Computed values

| formula | space group | case | theory | result | measured |
|---|---|---|---|---|---|
| Ag2PtCl6 | Fm-3m | - | r2SCAN meta-GGA | mass density 5.011 g cm⁻³; average nearest-neighbor distance 2.531 angstrom; unit-cell parameter a 9.385 angstrom; ⟨d⟩ from the Ag site to its 12 NNs 3.318 angstrom | - |
| antifluorite Rb2Se | Fm-3m | - | DFT (PBEsol) | mass density 3.305 g cm⁻³; average nearest-neighbor distance 3.442 angstrom; unit-cell parameter a 7.949 angstrom; ⟨d⟩ from the Rb site to its 4 NNs 3.442 angstrom | density = 3.22 g/cm³ (cubic, 298 K), a = 8.019 Å (diffraction) |
| Cs₂NiF₆ | Fm3̄m, cubic | - | r2SCAN meta-GGA | mass density 4.165 g cm⁻³; average nearest-neighbor distance 2.095 angstrom; unit-cell parameter a 8.876 angstrom; ⟨d⟩ from the Ni site to its 6 NNs 1.789 angstrom | a = 8.92 Å (cubic) |
| ordered Ba₀.₅Sr₀.₅Al₄ | Cmmm, orthorhombic | - | DFT (PBEsol) | mass density 3.271 g cm⁻³; average nearest-neighbor distance 2.806 angstrom; lattice constant b 11.24 angstrom; mean Sr–neighbor distance (16 nearest neighbors) 3.502 angstrom; mean Ba–neighbor distance (16 nearest neighbors) 3.504 angstrom | - |
| GaInBP₃ | P3m1, trigonal | - | DFT (PBEsol) | mass density 4.250 g cm⁻³; average nearest-neighbor distance 2.196 angstrom; unit-cell parameter a 3.726 angstrom; cell parameter along the c axis 9.371 angstrom; ⟨d⟩ from the In site to its 4 NNs 2.452 angstrom | - |
| zinc-blende GaSb | F-43m | -1% biaxial strain in the (001) plane | DFT (PBEsol) | mass density 5.646 g cm⁻³; average nearest-neighbor distance 2.635 angstrom; minimum first-shell distance around Ga 2.635 angstrom; maximum first-shell Ga–neighbour separation r_max 2.635 angstrom; lattice strain perpendicular to the (001) planes 0.828 % | unstrained GaSb (zincblende, F-43m): density = 5.6 g/cm³ (300 K) |
| ZnInAlO4 | R3m | - | DFT (PBEsol) | mass density 5.751 g cm⁻³; average nearest-neighbor distance 1.946 angstrom; unit-cell parameter a 3.254 angstrom; cell parameter along the c axis 25.62 angstrom; ⟨d⟩ from the Zn site to its 4 NNs 1.976 angstrom | - |
| Heusler ScCu2In | Fm-3m | - | DFT (PBEsol) | mass density 7.544 g cm⁻³; average nearest-neighbor distance 2.737 angstrom; unit-cell parameter a 6.321 angstrom; ⟨d⟩ from the In site to its 8 NNs 2.737 angstrom | a = 6.362 Å (diffraction) |
| NbTiN2 | P-6m2 | - | DFT (PBEsol) | mass density 7.085 g cm⁻³; average nearest-neighbor distance 2.144 angstrom; unit-cell parameter a 2.936 angstrom; cell parameter along the c axis 5.298 angstrom; ⟨d⟩ from the Nb site to its 6 NNs 2.167 angstrom | - |
| NaTl-type NaIn | - | +2.4% biaxial strain in the (001) plane | DFT (PBEsol) | mass density 4.601 g cm⁻³; average nearest-neighbor distance 3.187 angstrom; minimum first-shell distance around In 3.187 angstrom; maximum first-shell In–neighbour separation r_max 3.187 angstrom; lattice strain perpendicular to the (001) planes -2.930 % | unstrained NaIn (B32, Fd-3m): density = 4.7 g/cm³ |
| HfWTiC | P6̄m2, hexagonal | - | r2SCAN meta-GGA | mass density 11.60 g cm⁻³; average nearest-neighbor distance 2.377 angstrom; unit-cell parameter a 3.075 angstrom; cell parameter along the c axis 14.76 angstrom; ⟨d⟩ from the Ti site to its 12 NNs 3.032 angstrom | - |
| Cd₃Pb | Pm3̄m, cubic | - | r2SCAN meta-GGA | mass density 9.195 g cm⁻³; average nearest-neighbor distance 3.264 angstrom; unit-cell parameter a 4.615 angstrom; mean Pb–neighbor distance (12 nearest neighbors) 3.264 angstrom; mean Cd–neighbor distance (12 nearest neighbors) 3.264 angstrom | - |
| ordered BeTe₀.₇₅Se₀.₂₅ | P4̄3m, cubic | - | DFT (PBEsol) | mass density 4.980 g cm⁻³; average nearest-neighbor distance 2.330 angstrom; unit-cell parameter a 5.496 angstrom; mean Te–neighbor distance (4 nearest neighbors) 2.415 angstrom; mean Se–neighbor distance (4 nearest neighbors) 2.278 angstrom | - |
| CaAl2Si2-type BaCd₂As₂ | - | - | DFT (PBEsol) | mass density 6.365 g cm⁻³; average nearest-neighbor distance 2.838 angstrom; unit-cell parameter a 4.503 angstrom; cell parameter along the c axis 7.605 angstrom; ⟨d⟩ from the Cd site to its 4 NNs 2.749 angstrom | a = 4.516 Å (powder, Guinier X-ray diffraction) |
| rock salt CdTe | Fm3̄m, cubic | - | DFT (PBEsol) | mass density 7.370 g cm⁻³; average nearest-neighbor distance 3.001 angstrom; unit-cell parameter a 6.003 angstrom; minimum distance from Cd to any other atom 3.001 angstrom | CdTe (F-43m): density = 5.86 g/cm³ (300 K) |
| rock salt NbC | - | - | DFT (PBEsol) | mass density 7.918 g cm⁻³; average nearest-neighbor distance 2.224 angstrom; unit-cell parameter a 4.448 angstrom; ⟨d⟩ from the Nb site to its 6 NNs 2.224 angstrom | density = 7.8 g/cm³ (298 K), a = 4.462 Å (cubic, X-ray diffraction) |